Simulation summary

| crystal | symmetry | system | functional | remark | result | measured |
|---|---|---|---|---|---|---|
| YLu₃As₂SbBi | Pm, No. 6 | - | PBEsol | - | density of states N(E) averaged over approximately EF ± 0.4 eV 0.197 states/eV per atom; mixing energy relative to Lu₄As₂SbBi and Y₄As₂SbBi in the P2/m structure 1.015 meV/atom | - |
| Mn4Ir7Ge6 | Im-3m | - | HISS | not the ground state | density of states N(E) averaged over approximately EF ± 0.4 eV 0.236 states/eV per atom; spin polarization around the Fermi energy 61.30 %; highest spin moment of any atom 4.513 μ_B | ordered moment = 4.11 μB (for Mn, 10 K, neutron powder diffraction) |
| Ca₃Ga₅ | P2₁/m, No. 11 | neutral Ca vacancy (next to 6 Ca and 9 Ga), 32-atom cell | r²SCAN | - | density of states N(E) averaged over approximately EF ± 0.4 eV 0.326 states/eV per atom | - |
| MnIrPtGa | I4̄m2, No. 119 | Cd-on-Ga substitution, 1 in 8 | N12 | - | density of states N(E) averaged over approximately EF ± 0.4 eV 0.354 states/eV per atom; spin polarization around the Fermi energy -6.03 %; total spin magnetic moment of the cell 0.198 μ_B; highest spin moment of any atom 3.445 μ_B | - |
| SnSi₅ | Cmc2₁, No. 36 | Ga-on-Si substitution (site 2 of 5), 1 in 30 | r2SCAN+SOC | - | density of states N(E) averaged over approximately EF ± 0.4 eV 0.073 states/eV per atom | - |
| CaRhN | P4₂/mmc, No. 131 | Al-on-Rh substitution, 1 in 8 | PBEsol | - | density of states N(E) averaged over approximately EF ± 0.4 eV 0.435 states/eV per atom | - |
| La₄Zn₃Ga | R3̄m, No. 166 | Y-on-La substitution (next to 1 Ga and 7 Zn), 1 in 16 | r²SCAN | - | density of states N(E) averaged over approximately EF ± 0.4 eV 0.891 states/eV per atom | - |
| HfAu₅Zn₄ | P4/mmm, No. 123 | Hg-on-Zn substitution (site 1 of 2), 1 in 16 | PBEsol | - | density of states N(E) averaged over approximately EF ± 0.4 eV 0.385 states/eV per atom | - |
| TiAu₄Zn₃ | P4/mmm, No. 123 | Cu-on-Au substitution, 1 in 16 | HSE06 | - | density of states N(E) averaged over approximately EF ± 0.4 eV 0.367 states/eV per atom | - |
| RuCuO4 | P21/c | - | HSE06 | - | density of states N(E) averaged over approximately EF ± 0.4 eV 0.300 states/eV per atom | - |
| HfNbMnCo | F4̄3m, No. 216 | neutral Mn vacancy, 32-atom cell | r²SCAN | - | density of states N(E) averaged over approximately EF ± 0.4 eV 0.561 states/eV per atom; spin polarization around the Fermi energy 45.21 %; total spin magnetic moment of the cell 8.323 μ_B; highest spin moment of any atom 1.519 μ_B | - |
| Nb₂Pd | P4/nmm, No. 129 | Hf-on-Nb substitution (next to 13 Nb and 1 Pd), 1 in 16 | HISS | - | density of states N(E) averaged over approximately EF ± 0.4 eV 0.651 states/eV per atom | - |
| Ti5Mo3N4 | Pmm2 | neutral Ti vacancy (site 2 of 5), 24-atom cell | r2SCAN+SOC | - | density of states N(E) averaged over approximately EF ± 0.4 eV 0.585 states/eV per atom | - |
| Hf₃Zr₂CN₄ | R3m, No. 160 | - | r2SCAN+SOC | - | density of states N(E) averaged over approximately EF ± 0.4 eV 0.276 states/eV per atom | - |
| Mg₁₃Mn | C2/m, No. 12 | - | r²SCAN | not the ground state | density of states N(E) averaged over approximately EF ± 0.4 eV 0.415 states/eV per atom; spin polarization around the Fermi energy -16.19 %; highest spin moment of any atom 3.840 μ_B | - |
| CuCo₂Te₄ | I4₁/amd, No. 141 | - | r²SCAN | - | density of states N(E) averaged over approximately EF ± 0.4 eV 0.343 states/eV per atom | - |
| Ti₃AuC | Cmcm, No. 63 | - | PBEsol | - | density of states N(E) averaged over approximately EF ± 0.4 eV 0.772 states/eV per atom | - |
| La₃Rh₁₈Ga₂Si₁₀ | C2, No. 5 | close pair | rev-vdW-DF2 | - | density of states N(E) averaged over approximately EF ± 0.4 eV 0.390 states/eV per atom | - |
| LaRu₂GeN | Cmcm, No. 63 | - | MS-B86bl | - | density of states N(E) averaged over approximately EF ± 0.4 eV 0.509 states/eV per atom | - |
| TiRuSi | P6̄2m, No. 189 | - | r²SCAN | doubtful: the average over energy may be far from the value at the Fermi level itself, and can even change the other way | density of states N(E) averaged over approximately EF ± 0.4 eV 0.628 states/eV per atom | - |
| Ti₅Pt₃ | Cmmm, No. 65 | - | LAK | - | density of states N(E) averaged over approximately EF ± 0.4 eV 1.080 states/eV per atom | - |
| Y₂Pt₆P | C2/m, No. 12 | - | HSE06 | - | density of states N(E) averaged over approximately EF ± 0.4 eV 0.288 states/eV per atom | - |
| ZrNi₆Al | P4/mmm, No. 123 | Cu-on-Ni substitution (next to 4 Al and 8 Ni), 1 in 24 | N12 | - | density of states N(E) averaged over approximately EF ± 0.4 eV 0.613 states/eV per atom | - |
| TaW₄N₅ | P6̄m2, No. 187 | - | rev-vdW-DF2 | - | density of states N(E) averaged over approximately EF ± 0.4 eV 0.451 states/eV per atom | - |
| B11 TiAg | P4/nmm, No. 129 | Ni-on-Ag substitution, 25% Ni | HSE06 | - | density of states N(E) averaged over approximately EF ± 0.4 eV 0.445 states/eV per atom | - |
| MoWPt2 | C2/m | - | r²SCAN | - | density of states N(E) averaged over approximately EF ± 0.4 eV 0.590 states/eV per atom; mixing energy relative to MoPt and WPt in the Pmma structure -2.647 meV/atom | - |
| Zr₂Ti₂VN₅ | R3̄m, No. 166 | - | PBEsol | doubtful: the cell's symmetry or starting geometry may have kept it from a lower structure | density of states N(E) averaged over approximately EF ± 0.4 eV 0.480 states/eV per atom | - |
| Hf3CN2 | P4/mmm | neutral N vacancy (site 3 of 3), 48-atom cell | r2SCAN+SOC | - | density of states N(E) averaged over approximately EF ± 0.4 eV 0.232 states/eV per atom | - |
| Zn₆InGa₈ | R3̄, No. 148 | - | PBEsol | doubtful | density of states N(E) averaged over approximately EF ± 0.4 eV 0.361 states/eV per atom | - |
| SrRuGe3 | P63/mmc | - | PBEsol | - | density of states N(E) averaged over approximately EF ± 0.4 eV 0.398 states/eV per atom; Voigt–Reuss–Hill shear modulus 61.48 GPa; Young's modulus (Voigt–Reuss–Hill average) 153.6 GPa; elastic tensor component C11 190.2 GPa; elastic tensor component C12 81.70 GPa; elastic tensor component C13 45.91 GPa | - |
| CaNiGa₆ | P4/mmm, No. 123 | In-on-Ga substitution (9-fold site), 1 in 24 | BEEF-vdW | - | density of states N(E) averaged over approximately EF ± 0.4 eV 0.282 states/eV per atom | - |
| Ta₄Nb₂Si₂C₇P | Pm, No. 6 | close pair | r2SCAN+SOC | - | density of states N(E) averaged over approximately EF ± 0.4 eV 0.281 states/eV per atom | - |